compound; space group; theory; bulk elastic modulus [GPa]; observed
SnAl₂Ga₂O₈; C2/m; r2SCAN meta-GGA; 168; -
UMnPbSrO₆; Pc; r²SCAN+U; 118; -
Ta2Fe4ZnSn; P4/mmm; r²SCAN+rVV10; 162; -
WMgYLiN₄; Pna2₁; r2SCAN meta-GGA; 77; -
ThBeB3; P4/mbm; DFT (PBEsol); 162; -
AlGa₂Li₄; R3̄m; r2SCAN meta-GGA; 41; -
Al₁₄Zn₃Ta₂Si; C2/m; r2SCAN meta-GGA; 106; -
Mn₃Cu₃S₈; R3̄m; r2SCAN meta-GGA; 85; -
NaTl2ScF6; Fm-3m; r2SCAN meta-GGA; 49; -
ordered Ta₁.₅Nb₁.₅VIr₄Ge₄; Pm; r2SCAN meta-GGA; 229; -
Ti₃Mg₃O₂N₄; P3̄m1; r2SCAN meta-GGA; 220; -
YOI; P4/nmm; r²SCAN+rVV10; 37; -
ordered RbNaSnSbBr₀.₅Cl₀.₅; R3m; r2SCAN meta-GGA; 22; -
Al₇Ni₆Tb₂LiSi₂; Cmmm; r2SCAN meta-GGA; 126; -
AlCu₂Tb; Fm3̄m; r2SCAN meta-GGA; 103; -
NH₄In₄IBr₄; P4̄; r²SCAN+rVV10; 18; -
Al₄NiTbGe₂; R3̄m; r2SCAN meta-GGA; 95; -
BeSi₂S; R3m; r2SCAN meta-GGA; 86; -
MoTaHfBiS₆; P6₃/m; DFT (PBEsol); 80; -
half-Heusler NiTiSb; -; r²SCAN+rVV10; 138; -
VSi₂; F222; r2SCAN meta-GGA; 189; VSi2 (P6222): bulk modulus = 167.2 GPa (single crystal, Hill average of measured single-crystal elastic constants)
AgPt; P6̄m2; r2SCAN meta-GGA; 181; -
K4PbGe3; P-4b2; r2SCAN meta-GGA; 16; -
Li2CuTaSe4; P-42m; r2SCAN meta-GGA; 15; -